Calculated properties

Ni2GaAs (space group Pmc2_1, no. 26); DFT (PBEsol); density of states N(E) averaged over approximately E_F ± 0.2 eV: 0.380 states/eV per atom
fluorite-type LaH2 (space group Fm-3m); r2SCAN+D3(BJ); density of states N(E) averaged over approximately E_F ± 0.4 eV: 0.297 states/eV per atom
(11-20) calcium subnitride surface (space group R-3m, no. 166), d_slab = 3.6 Å; WC (remark: doubtful); E_vac − E_F: 2.09 eV; vs observed: Ca2N (R-3m): work function 3.5 eV (photoemission)
CrTiHfN3 (space group I4mm, no. 107); DFT (PBEsol); mean atomic volume: 9.9 Å³/atom
SrPbNb2O6 (space group Fm-3m, no. 225); MACE-MPA-0 (machine-learned potential); θ_D from elastic constants: 398.6 K
β-gallium sesquioxide (space group C2/m, no. 12); DFT (LDA) (remark: doubtful: it includes the strain energy of another functional's geometry); enthalpy of formation: -2.22 eV per atom; vs observed: formation enthalpy -1083.3 kJ/mol, or -2.2455 eV/atom (298 K)
Ba2PbHfO6 (space group Fm-3m, no. 225), antimony-on-lead substitution (Sb(Pb)), substituted fraction x = 1/4; DFT (r2SCAN); a-axis lattice constant: 8.445 Å; avg. dopant–NN distance (6 neighbors): 2.029 Å; ΔV_atom/V_atom: -0.047 %
LuNaSSe (space group I4_1md, no. 109), neutral sulfur vacancy (V(S)), 32-atom cell, μ_i = μ_i(pure element); PBE+rVV10L (remark: doubtful: it includes the strain energy of another functional's geometry); formation energy E_f: 4.62 eV